Calculated properties

AgZnHgGaS2Se2 (space group Cm)
functional: HSE06
volume: 24.0 Å³/atom

SrCo₂N₂ (space group I4/mcm, no. 140)
functional: PET-OMat-S (machine-learned potential)
volume: 15.5 Å³/atom

Cs2CaClI3 (space group Immm)
functional: r2SCAN
volume: 46.6 Å³/atom

MnSeTe (space group P3m1)
functional: r2SCAN+rVV10
volume: 23.5 Å³/atom

MoPt₃ (space group P6₃/mmc, no. 194)
functional: r2SCAN
volume: 15.3 Å³/atom

Al₃GaSe₄TeS (space group Pm, no. 6)
functional: PET-OMat-S+D3(BJ) (machine-learned potential)
volume: 27.1 Å³/atom

Mo₂WPt₆Cu₃ (space group Cmmm, no. 65)
functional: PBEsol
volume: 14.1 Å³/atom

Ga₂TeS₅ (space group P1, no. 1)
functional: PBEsol
remark: doubtful: two programs disagree under PBEsol
volume: 25.4 Å³/atom

UWC₂ (space group Pnma, no. 62)
functional: MACE-MPA-0 (machine-learned potential)
volume: 12.7 Å³/atom

K₇NaO₄ (space group Imm2, no. 44)
functional: r2SCAN
volume: 24.2 Å³/atom

Y₃Pd₂Ga₃Ge (space group P-62m, no. 189)
functional: r2SCAN
volume: 20.0 Å³/atom

CsIBr (space group Cm, no. 8)
functional: r2SCAN+D3(BJ)-ATM+SOC
volume: 51.8 Å³/atom

Ti₃Ni₄Zn (space group C2/m, no. 12)
functional: PBEsol
volume: 12.7 Å³/atom

Mg₂Pt₆B (space group Fm-3m, no. 225)
functional: PBEsol
volume: 14.4 Å³/atom

VFeP (space group Pnma, no. 62)
functional: PBEsol
volume: 11.2 Å³/atom

Ag₃Hg₂In₃Te₈ (space group P-4, no. 81)
functional: PET-MAD-S 1.6 (machine-learned potential)
volume: 34.4 Å³/atom

Zr₈NbMoGa₆ (space group I-42m, no. 121)
functional: r2SCAN
volume: 19.0 Å³/atom

MnZnF₄ (space group P2₁/c, no. 14)
functional: r2SCAN
remark: not the ground state
volume: 12.3 Å³/atom

ScCuGe (space group P-62m)
functional: PBEsol
volume: 15.7 Å³/atom

Li₃Cu₂O₄ (space group C2/m, no. 12)
functional: PBEsol
volume: 9.7 Å³/atom
lab value: volume = 9.74 Å³/atom (diffraction)

RhGa4Al (space group I4/mcm)
functional: PET-OMat-S (machine-learned potential)
volume: 17.0 Å³/atom

AuCu3In (space group Imma)
functional: r2SCAN
volume: 14.6 Å³/atom

Ca2YZn3 (space group P4/mmm)
functional: PET-OMAD-S (machine-learned potential)
volume: 22.9 Å³/atom

zinc blende CdS
functional: rVV10
volume: 26.0 Å³/atom
lab value: volume = 24.81 Å³/atom (diffraction)

LaAg8Te6 (space group R-3)
functional: PBEsol
volume: 25.1 Å³/atom

Rb2K2CdP2 (space group R-3m)
functional: HSE06
volume: 38.7 Å³/atom

La4AlInO (space group I4mm)
functional: HISS
volume: 29.9 Å³/atom

CdZn₂S₂Se (space group R3m, no. 160)
functional: r2SCAN+D4
volume: 22.1 Å³/atom

SrPb2Zr3F18 (space group Immm)
functional: r2SCAN
volume: 22.2 Å³/atom

AgInSe2 (space group R-3m)
functional: PBEsol
volume: 21.7 Å³/atom
lab value: AgInSe2 (I-42d): volume = 27.00 Å³/atom (diffraction)

La₄Se₃S₅ (space group P1, no. 1)
functional: PET-OMAD-S (machine-learned potential)
volume: 23.8 Å³/atom

WAu₅Pd₂ (space group Fmmm, no. 69)
functional: MACE-MPA-0 (machine-learned potential)
volume: 17.2 Å³/atom